Calculated properties

Compound; Symmetry; Case; Theory; Remark; Result; experiment
TiMoN2; P-6m2; (11-20) surface, 7.1 Å film; DFT-PBE; -; density of states within about 0.2 eV of the Fermi level 0.659 states/eV per atom; -
Mg3ZnO4; P-43m; -; rigid-ion Morse (force field); -; "highest zone-centre vibration of the computed cell 609.7 cm⁻¹; energy of mixing from ZnO and MgO in the F-43m structure -0.17 meV/atom"; -
CoNi2Si6; I4/mmm; (100) surface, 3.8 Å film; SevenNet-l3i5 (machine-learned potential); -; surface energy 1.37 J/m²; -
Si2GeC; P-4m2; -; DFT-r2SCAN; doubtful: it includes the strain energy of another functional's geometry; energy of mixing from SiC and SiGe in the F-43m structure 458.1 meV/atom; -
Ge6Si5C; P3m1, No. 156; neutral vacant silicon site (Va_Si) (site 5 of 5), 36-atom simulation cell, with respect to the elemental phases; PET-OMAD-S (machine-learned potential); -; formation energy 2.93 eV; -
HgCdSTe; R3m, No. 160; selenium dopant on a tellurium site (Se_Te), 1-in-7 replacement; rev-vdW-DF2; -; theoretical gap between filled and empty levels 0.000 eV; -
SnHfS4; Imma, No. 74; (110) surface, 5.2 Å thick film; PBE0@PBE; -; theoretical smallest direct gap 3.028 eV; -
AgLiBaGeSe4; I-4, No. 82; indium dopant on a germanium site (In_Ge), 1-in-4 replacement; DFT-r2SCAN; -; "lattice constant a 7.109 Å; lattice constant c 8.409 Å; mean distance from the doped site to its 4 nearest neighbours 2.565 Å; change in volume per atom 0.880 %"; -
Sn2ZrS6; -; phosphorus dopant on a sulfur site (P_S) (next to 1 Sn and 2 Zr) in a sheet, doped with 16.7% phosphorus; DFT-PBEsol; doubtful; work function 6.04 eV; -
HgZnTe2; R3m, No. 160; (11-20) surface, 9.1 Å thick film; DFT-PBE; -; "mean distance to the nearest neighbour 2.686 Å; distance between the film's outermost nuclei 7.613 Å; shortest distance between two atoms 2.628 Å"; -
WNbS4; Cm, No. 8; -; optB86b-vdW; -; density of states within about 0.2 eV of the Fermi level 0.457 states/eV per atom; -
GeSc2SeTe3; Imm2, No. 44; -; DFT-HSE06; -; theoretical smallest direct gap 0.906 eV; -
AlCuCo2; C2/c, No. 15; (001) surface, 8.3 Å thick film; DFT-PBEsol; -; work function 4.81 eV; -
Nb2CN; Imm2, No. 44; neutral carbon self-interstitial (C_i), 32-atom simulation cell; DFT-r2SCAN; -; density of states within about 0.4 eV of the Fermi level 0.327 states/eV per atom; -
Fe2P; P-62m, No. 189; -; DFT-PBE; -; largest spin moment on one atom 2.084 μB; ordered moment 0.92 μB (single crystal, for Fe, 77 K, polarized neutron diffraction at liquid-nitrogen temperature)
SnSiO4; Pmn21; (100) surface, 4.4 Å film; DFT-PBEsol; -; ionization potential 6.88 eV; -
CuAgS; Cmcm, No. 63; (010) surface, 13.4 Å thick film; DFT-r2SCAN; -; surface energy 0.44 J/m²; -
γ-TiAl; P4/mmm; (110) surface, 12.0 Å film; EAM (force field); -; surface energy 1.18 J/m²; -
TiHfS2Se2; Pm, No. 6; -; r2SCAN+D3(BJ); -; "lattice constant a 5.948 Å; lattice constant b 3.584 Å; lattice constant c 6.204 Å"; -
MoWSe2Te2; -; 2D sheet; HSE06@PBE; -; theoretical band gap 1.71 eV; -
Bi2Se3; -; sheet; PBE+D3(BJ); -; ionization potential 5.89 eV; -
TaBiS4; Cm, No. 8; neutral vacant bismuth site (Va_Bi), 36-atom simulation cell, with respect to the elemental phases; r2SCAN+D3(BJ)-ATM; -; formation energy 1.69 eV; -
CuAu-ordered InCuS2; P-4m2, No. 115; nickel dopant on a copper site (Ni_Cu), 1-in-8 replacement; r2SCAN+rVV10; -; "net spin moment of the cell 1.052 μB; largest spin moment on one atom 0.805 μB"; -
PtSnSSe3; Pm, No. 6; neutral vacant sulfur site (Va_S) (next to 2 Pt and 1 Sn), 24-atom simulation cell; DFT (LDA); -; theoretical gap between filled and empty levels 0.000 eV; -